Task: estimate the CAM-B3LYP result for ordered Ge0.5Si0.5O2 (Cmmm) (using the SnSiO4 cell parameters).
Answer: calculated direct gap Eg,dir 6.199 eV

Q: What does DD-r2SCANH+SOC give for Hf2GeS4Se2 (Cm)?
A: The calculated direct gap Eg,dir is 1.396 eV.

Task: estimate the HSE result for GaLiGeSeS3 (P1).
Answer: calculated direct gap Eg,dir 3.716 eV

Task: estimate the r²SCAN result for Mg2CdO3 (P-6m2) (on the lattice of Mg2ZnO3).
Answer: calculated direct gap Eg,dir 1.863 eV

Task: estimate the DSH result for ordered Mg0.5Zn0.5S (R3m) (biaxially strained by -4.5% in the (0001) plane, cell otherwise fixed).
Answer: calculated direct gap Eg,dir 4.716 eV

Task: estimate the r²SCAN result for CdCu2GeS2Se2 (Fmm2).
Answer: calculated direct gap Eg,dir 0.481 eV

Task: estimate the DSH result for ordered InSbS1.5Se1.5 (R3m) (biaxially strained by +2% in the (0001) plane, cell otherwise fixed).
Answer: calculated direct gap Eg,dir 1.518 eV

Task: estimate the HISS result for ordered Sn0.125Si0.875 (Amm2).
Answer: calculated direct gap Eg,dir 1.086 eV

Q: What does HSE give for rhombohedral C3S (R3m) (under biaxial strain of -3.6% in the (10-10) plane)?
A: The calculated direct gap Eg,dir is 4.736 eV.

Task: estimate the DD-RSH-CAM+SOC result for xenotime-type lutetium orthophosphate (P = 8 GPa).
Answer: calculated direct gap Eg,dir 10.57 eV
In experiments on LuPO4 (I41/amd) at ambient pressure, the band gap is 8.27 eV (approximate).

Q: What does ωB97X give for ordered In0.5Al0.5P (P-4m2) (biaxially strained by +3% in the (001) plane, cell otherwise fixed)?
A: The calculated direct gap Eg,dir is 6.306 eV.
When In0.5Al0.5P (alloy, F-43m) is measured, the smallest direct gap is 2.69 eV (film, 5 K).

Q: What does HSE give for AgCu3Ba2O4 (C2/m) (uniaxially strained by +2% along [010], zero transverse strain)?
A: The calculated direct gap Eg,dir is 2.818 eV.

Task: estimate the DD-RSH-CAM result for BaGe2Br6 (C2/m) (using the PbGe2Br6 cell parameters).
Answer: calculated direct gap Eg,dir 4.005 eV

Q: What does HSE give for ordered Mg0.25Hg0.25Zn0.5Se (P-4m2) (under biaxial strain of -4.5% in the (001) plane)?
A: The calculated direct gap Eg,dir is 1.612 eV, the energy relative to the unstrained structure is 21.40 meV/atom and the average in-plane stress (σxx + σyy)/2 (tensile > 0) is -3.127 GPa.

Task: estimate the PBEsol+D3(BJ) result for Al2BAs3 (P3m1).
Answer: calculated direct gap Eg,dir 0.426 eV

Q: What does PBE0-1/3 give for YIn3Sb2Te6 (Cm)?
A: The calculated direct gap Eg,dir is 1.909 eV.